{"compound": "AgLi₂IrH₆", "space_group": "P3̄m1, #164", "system": "-1% biaxial strain in the (0001) plane", "method": "GGA-PBEsol", "calculated lowest direct band-gap energy E_dir [eV]": 2.296}
{"compound": "Hg₂Be₃Se₃Te₂", "space_group": "Cm, #8", "system": "+1% uniaxial strain along [010]", "method": "HSE", "calculated VBM–CBM gap [eV]": 1.38}
{"compound": "C10H10Cl4N2Pt", "space_group": "C2/m", "system": "at 1 GPa", "experiment": "C10H10Cl4N2Pt (C2/m) at ambient pressure: volume = 11.74 Å³/atom (173 K, diffraction)", "method": "rVV10", "volume [Å³ per atom]": 11.1}
{"compound": "Co₆BSnPb", "space_group": "P4/nmm, #129", "method": "SevenNet-l3i5 (machine-learned potential)", "transverse sound velocity vt of the polycrystalline aggregate [km s⁻¹]": 2.131, "ΘD (elastic) [K]": 308.8}
{"compound": "RuCo₂CuRh₂Al₆", "space_group": "Pmm2, #25", "method": "TM", "calculated VBM–CBM gap [eV]": 0.00}
{"compound": "Ir₇RhNi₂", "space_group": "P3m1, #156", "system": "+3% uniaxial strain along [0001], other dimensions held", "method": "GGA-PBEsol", "remark": "doubtful: the average over energy may be far from the value at the Fermi level itself, and can even change the other way", "density of states within about 0.2 eV of the Fermi energy [states/eV per atom]": 1.498}
{"compound": "Na₂ZnSnSe₄", "space_group": "I4̄2m, #121", "system": "at 2 GPa", "method": "GW (G0W0 from r2SCAN)", "calculated VBM–CBM gap [eV]": 2.86}
{"compound": "Zr₃S₂Se₂Te₂", "space_group": "P3m1, #156", "method": "LDA", "remark": "doubtful: it includes the strain energy of another functional's geometry", "ΔEf [eV/atom]": -1.12}
{"compound": "MnNi5Fe2", "space_group": "I4/mmm", "system": "-2% biaxial strain in the (001) plane", "method": "GGA-PBEsol", "lattice strain Δd/d0 of the (001) planes [%]": 2.041}
{"compound": "ZrSi₃C₂Ge₂", "space_group": "Cm, #8", "system": "at 1.5 GPa", "method": "GGA-PBEsol", "calculated VBM–CBM gap [eV]": 0.00}
{"compound": "EuCo₄P₃", "space_group": "P4/mmm, #123", "method": "SevenNet-0 (machine-learned potential)", "lowest zone-center optical phonon frequency (negative if imaginary) [1/cm]": 50.00}
{"compound": "LiZrPt₂", "space_group": "P4/mmm, #123", "method": "MACE-MPA-0 (machine-learned potential)", "shear modulus (VRH average) [GPa]": 44.31, "modulus of elasticity (Hill average) [GPa]": 120.8, "second-order elastic constant C11 [GPa]": 167.0, "second-order elastic constant C12 [GPa]": 135.0, "second-order elastic constant C13 [GPa]": 113.6, "second-order elastic constant C33 [GPa]": 282.2}
{"compound": "ordered Mg₀.₄Zn₀.₆S₀.₄Te₀.₆", "space_group": "R3m, #160", "system": "-3% uniaxial strain along [1-100]", "method": "PET-MAD-S 1.6 (machine-learned potential)", "E_strain [meV atom⁻¹]": 4.301, "σ (uniaxial, tension positive) [GPa]": -1.756}
{"compound": "CrRh₄NiAl₂", "space_group": "P4/mmm, #123", "method": "r²SCAN", "density of states within about 0.2 eV of the Fermi energy [states/eV per atom]": 0.864, "spin polarization near the Fermi level [%]": -5.99, "max. atomic spin moment ms [Bohr magnetons]": 2.842}
{"compound": "ZnFe₂O₄", "space_group": "I4₁/amd, #141", "experiment": "ZnFe2O4 (franklinite, Fd-3m): refractive index = 2.36 (at 671 nm, approximate, Li light, natural mineral)", "method": "GGA-PBEsol", "optical reflectivity at a wavelength of 589 nm [%]": 16.01, "RI at 589 nm": 2.250, "extinction coefficient at 589 nm": 0.392, "RI at 193 nm": 1.132, "extinction coefficient at 193 nm": 1.035}
{"compound": "Ge2ZrF8", "space_group": "C2/m", "system": "+1% uniaxial strain along [010], other dimensions held", "method": "rev-vdW-DF2", "calculated lowest direct band-gap energy E_dir [eV]": 4.585}